Simulation summary

At the PET-OMat-S (machine-learned potential) level, tetragonal TaRu3Si2 (P4/mmm, No. 123) shows a volume of 13.7 A^3/atom.
At the DFT-HSE06 level, orthorhombic ScTiAu2 (Pmma, No. 51) (remark: doubtful: the cell isn't fully relaxed) shows a volume of 18.3 A^3/atom.
At the PET-OMat-S (machine-learned potential) level, rhombohedral TaMo2N3 (R32, No. 155) shows a volume of 10.4 A^3/atom.
According to optB88-vdW, tetragonal PdNiCuGa (I-4m2, No. 119) has a volume of 13.1 A^3/atom.
At the PET-OMat-S (machine-learned potential) level, WPtNi (P4/nmm) shows a volume of 14.2 A^3/atom.
At the PET-MAD-S 1.6 (machine-learned potential) level, rhombohedral magnesium germanium nitride (R3m, No. 160) (-0.5% uniaxial strain along [0001]) shows a volume of 11.9 A^3/atom.
According to DFT-PBEsol, tetragonal PdPtSn4 (P4/mmm, No. 123) has a volume of 22.4 A^3/atom.
According to PET-OMAD-S (machine-learned potential), L12 TaRh3 (-2.4% uniaxial strain along [001]) has a volume of 14.1 A^3/atom. Measurements on unstrained TaRh3 (Pm-3m) find a volume of 14.38 Å³/atom (diffraction).